Computed values

With DFT-PBE, we obtain for a neutral Zn vacancy in zinc-blende ZnS (F-43m) (32-atom cell) (remark: doubtful: the moment doesn't fit the electron count, so bands are partly filled on this k-mesh) a net spin moment of the cell of 0.889 μB and a largest spin moment on one atom of 0.086 μB.
With DFT-PBEsol, we obtain for a neutral N interstitial in PdSbSe (P213) (24-atom cell) a largest shift of a host atom of 0.343 Å.
Calculations on Cl incorporated on the C sublattice (Cl_C) (next to 6 Mo) in ordered W0.25Mo0.75C (P63/mmc, No. 194) (1 in 16) with DFT-PBE yield a density of states within about 0.4 eV of the Fermi level of 0.314 states/eV per atom.
With DFT-PBEsol, we obtain for the (11-20) face of W2Ti (P-3m1, No. 164) (11.1 Å film) a surface energy of 2.92 J/m².
Calculations on the (001) surface of MnGe (P213) (4.8 Å film) with DFT-r2SCAN (remark: doubtful: it includes the strain energy of another functional's geometry) yield a surface energy of 0.88 J/m².
Calculations on the (010) face of nickel diantimonide (Pnnm, No. 58) (6.4 Å film) with DFT-PBE yield a mean distance to the nearest neighbour of 2.517 Å, a distance between the film's outermost nuclei of 4.794 Å and a shortest distance between two atoms of 2.508 Å.
With DFT-r2SCAN, we obtain for P incorporated on the O sublattice (P_O) (site 3 of 3) in TiSi2O6 (C2, No. 5) (1 in 24) (remark: doubtful) a calculated widest gap near the Fermi level of 1.520 eV.
Calculations on a neutral Si-on-Ge antisite (site 1 of 5) in SiGe5N8 (Pm) (42-atom cell, from the pure elements) with DFT-PBE yield a formation energy of -2.33 eV.
With DFT-PBEsol, we obtain for Si incorporated on the Al sublattice (Si_Al) (site 1 of 5) in Al5Cu2NiCo2 (P4mm, No. 99) (10% Si) a lattice constant a of 2.849 Å, a lattice constant c of 14.65 Å, a mean distance from the doped site to its 14 nearest neighbours of 2.635 Å and a change in volume per atom of -0.927 %.
With DFT-PBE, we obtain for a neutral Ti vacancy (V_Ti) in Co4NbTi (F-43m, No. 216) (24-atom cell) a mean outward shift of the defect site's first shell of neighbours of -0.042 Å and a largest shift of a host atom of 0.257 Å.
With r²SCAN+rVV10, we obtain for a neutral N vacancy (V_N) (site 1 of 6) in AlGa3In2N6 (P3m1, No. 156) (48-atom cell) (remark: doubtful) a net spin moment of the cell of 0.250 μB and a largest spin moment on one atom of 0.009 μB.
With DFT-PBEsol, we obtain for the (11-20) face of Ge2SbAuTe5 (P3m1, No. 156) (4.3 Å film) (remark: doubtful: it includes the strain energy of another functional's geometry) a surface energy of 0.30 J/m².
Calculations on the (010) face of Al4TaTi (Amm2, No. 38) (7.9 Å film) with DFT-PBE yield a density of states within about 0.2 eV of the Fermi level of 0.518 states/eV per atom.
With DFT-PBE, we obtain for neutral antisite Ge on the Zr sublattice (Ge_Zr) in ZrGeTe4 (Cmc21, No. 36) (36-atom cell, from the pure elements) a formation energy of 3.62 eV.
Calculations on the (001) surface of HfTa2C3 (Immm) (14.4 Å film) with DFT-PBE yield a work function of 4.19 eV.
Calculations on ordered ZnTe0.5Se0.5 (P-4m2, No. 115) with RPBE+D3 yield a calculated widest gap near the Fermi level of 1.041 eV and a calculated gap between filled and empty levels of 1.041 eV. When ZnTe0.5Se0.5 (alloy, F-43m) is measured, the band gap is 2.3 eV.
With DFT-PBEsol, we obtain for Ta4Li3NaO12 (R32, No. 155) (remark: doubtful) an electron effective mass of 0.60 electron masses.
Calculations on LaY2LuO6 (Cm) with DFT-PBE (remark: doubtful) yield a hole mass (harmonic mean over directions) of 1.134 m_e.
Calculations on neutral antisite Mg on the Sn sublattice (Mg_Sn) in L12 SnMg3 (32-atom cell, Sn-rich) with DFT-r2SCAN (remark: doubtful) yield a formation energy of 0.88 eV.
Calculations on Nb5CN4 (I4/m, No. 87) with PET-OMat-S (machine-learned potential) yield an elastic constant C44 of 88.72 GPa, a Poisson's ratio (Hill average) of 0.318, a longitudinal speed of sound in a polycrystal of 7.460 km/s, a transverse speed of sound in a polycrystal of 3.852 km/s and an elastic Debye temperature of 574.3 K.
Calculations on a freestanding sheet of ordered In0.5Ga0.5Se (P3m1, No. 156) (2 layers) with DFT (LDA) yield an electron effective mass of 0.13 electron masses.
With DFT-PBEsol, we obtain for Ru2NbTi (P4/mmm, No. 123) a lowest optical phonon at the zone centre (negative if imaginary) of 142.5 cm⁻¹.
With PET-OMat-S (machine-learned potential), we obtain for Pd2Ni2GeSi3 (Pm, No. 6) a volume of 14.0 Å³ per atom.
With DFT-PBEsol, we obtain for ZrHfCo4Si4 (P4/mmm, No. 123) a bulk modulus of 203 GPa.
Calculations on Ti6ZrHfN8 (Amm2, No. 38) with SevenNet-0 (machine-learned potential) yield a bulk modulus of 273 GPa.
With DFT-PBE, we obtain for a neutral Si-on-Se antisite in a sheet of HgSiCSe (under +1.5% of biaxial strain in its plane, 36-atom cell) a height between the outermost atoms of 3.512 Å, a mean outward shift of the defect site's first shell of neighbours of -0.205 Å and a largest shift of a host atom of 0.234 Å.
Calculations on MnCl2 (Ccce) with PBE+D3(BJ) yield a largest spin moment on one atom of 4.254 μB.
With PBE+D3(BJ), we obtain for VMo2WO8 (Cm, No. 8) a density of 6.854 g/cm³, a mean distance to the nearest neighbour of 2.000 Å, a lattice constant a of 20.35 Å, a lattice constant b of 2.802 Å, a lattice constant c of 4.853 Å and a β of the conventional cell of 103.8 °.
Calculations on ilmenite cadmium metatitanate (R-3, No. 148) with DFT-PBEsol yield a static dielectric constant of 21.6. When it is measured, the static permittivity is 20 (powder, along c, infrared reflectance).
Calculations on Ti2GaAl (Pmmm) (under +1% of biaxial strain in the (001) plane ({100} on the underlying tetragonal axes)) with SCAN yield a density of states within about 0.4 eV of the Fermi level of 0.707 states/eV per atom.
Calculations on ScGe2SbTe5 (P3m1, No. 156) with DFT-r2SCAN (remark: doubtful: it includes the strain energy of another functional's geometry) yield a formation energy of -0.43 eV per atom.
With DFT-PBE, we obtain for Pb3BaS2O10 (Cm, No. 8) a formation energy of -1.65 eV per atom.